{"compound": "Cd3Hg2Zn3S8", "space_group": "P3m1", "method": "HSE06 hybrid DFT", "lattice constant a [Å]": 4.039, "lattice constant c [Å]": 26.65, "density [g/cm³]": 5.254, "mean distance to the nearest neighbour [Å]": 2.447}
{"compound": "KNiAu3C6N6", "space_group": "P312", "method": "r2SCAN meta-GGA", "remark": "doubtful", "lattice constant a [Å]": 6.782, "lattice constant c [Å]": 7.700, "experiment": "a = 6.753, c = 7.752 Å (100 K, X-ray diffraction)"}
{"compound": "tetragonal ZnV2O4", "system": "+3% biaxial strain in the (001) plane", "method": "DFT (PBEsol)", "lattice constant a [Å]": 6.024, "lattice constant c [Å]": 8.081, "density [g/cm³]": 5.239, "mean distance to the nearest neighbour [Å]": 1.973, "shortest distance from V to its first shell of neighbours [Å]": 2.007, "longest distance from V to its first shell of neighbours [Å]": 2.020, "experiment": "unstrained ZnV2O4 (Fd-3m): density 5100 kg/m³; unstrained ZnV2O4 (I41/amd): a = 5.953, c = 8.374 Å (1.8 K, neutron powder diffraction)"}
{"compound": "PbS3", "space_group": "P2_1/m", "system": "at 3 GPa", "method": "r²SCAN+rVV10", "lattice constant a [Å]": 5.419, "lattice constant b [Å]": 4.037, "lattice constant c [Å]": 8.688, "density [g/cm³]": 5.529, "mean distance to the nearest neighbour [Å]": 2.286, "shortest distance from S to its first shell of neighbours [Å]": 1.891}
{"compound": "VHg", "space_group": "P2_1/m", "method": "DFT (PBEsol)", "lattice constant a [Å]": 2.889, "lattice constant b [Å]": 2.854, "lattice constant c [Å]": 8.352, "density [g/cm³]": 12.13, "mean distance to the nearest neighbour [Å]": 2.612, "β of the conventional cell [°]": 91.34}
{"compound": "Sr2Ni2SnSi3", "space_group": "Cm", "method": "r2SCAN meta-GGA", "lattice constant a [Å]": 8.831, "lattice constant b [Å]": 8.337, "lattice constant c [Å]": 8.858, "density [g/cm³]": 5.211, "mean distance to the nearest neighbour [Å]": 2.573, "β of the conventional cell [°]": 104.4}
{"compound": "C8H6N2O2Te4", "space_group": "P-1", "method": "r²SCAN+D3(BJ)", "lattice constant a [Å]": 4.188, "lattice constant b [Å]": 6.831, "lattice constant c [Å]": 11.71, "density [g/cm³]": 3.475, "mean distance to the nearest neighbour [Å]": 1.364, "shortest distance from H to its first shell of neighbours [Å]": 1.086}
{"compound": "Nb8Ni", "space_group": "Fmmm", "system": "at 4 GPa", "method": "r2SCAN meta-GGA", "lattice constant a [Å]": 4.528, "lattice constant b [Å]": 9.826, "lattice constant c [Å]": 13.62, "density [g/cm³]": 8.788, "mean distance to the nearest neighbour [Å]": 2.740, "mean distance from the Ni site to its 8 nearest neighbours [Å]": 2.759}
{"compound": "VSi2C3", "space_group": "P3m1", "system": "at 6 GPa", "method": "r2SCAN meta-GGA", "lattice constant a [Å]": 3.072, "lattice constant c [Å]": 15.28, "density [g/cm³]": 3.805, "mean distance to the nearest neighbour [Å]": 1.880, "mean distance from the V site to its 4 nearest neighbours [Å]": 1.924}
{"compound": "15R-zinc sulfide", "method": "r2SCAN meta-GGA", "lattice constant a [Å]": 3.807, "lattice constant c [Å]": 46.82, "density [g/cm³]": 4.129, "mean distance to the nearest neighbour [Å]": 2.334, "experiment": "a = 3.82, c = 46.8 Å (15R, hexagonal axes); ZnS (phase not stated): density 4.09 g/cm³ (300 K)"}
{"compound": "HfZr2PdNi3Sb4", "space_group": "Pm", "system": "+1.6% biaxial strain in the (001) plane", "method": "r2SCAN meta-GGA", "lattice constant a [Å]": 6.907, "lattice constant b [Å]": 4.262, "lattice constant c [Å]": 7.368, "density [g/cm³]": 8.664, "mean distance to the nearest neighbour [Å]": 2.599, "shortest distance from Hf to its first shell of neighbours [Å]": 2.670}
{"compound": "MgPb5Se6", "space_group": "R32", "method": "r2SCAN meta-GGA", "lattice constant a [Å]": 8.794, "lattice constant c [Å]": 18.31, "density [g/cm³]": 6.231, "mean distance to the nearest neighbour [Å]": 2.864}